| Crystal | Symmetry | Case | Functional | Remark | Phonon-limited resistivity at 300 K [μΩ cm] | observed |
|---|---|---|---|---|---|---|
| Ag | No. 225 | under biaxial strain of -0.75% in the (001) plane | r²SCAN | doubtful: the k-mesh, or the interpolation on it, may be too coarse | 1.8 | unstrained Ag (Fm-3m): resistivity = 1.59 μΩ cm (DC) |
| Ti₂AlC MAX phase | - | P = 15 GPa | GGA-PBEsol | - | 9.2 | Ti2AlC (P63/mmc) at ambient pressure: resistivity = 36 μΩ cm (295 K) |
| L12 LuAl3 | Pm-3m | - | GGA-PBEsol | - | 7.4 | - |
| hcp Y | No. 194 | biaxially strained by +1.5% in the (0001) plane, cell otherwise fixed | r²SCAN | - | 56.4 | unstrained Y (P63/mmc): resistivity = 57 μΩ cm (298 K) |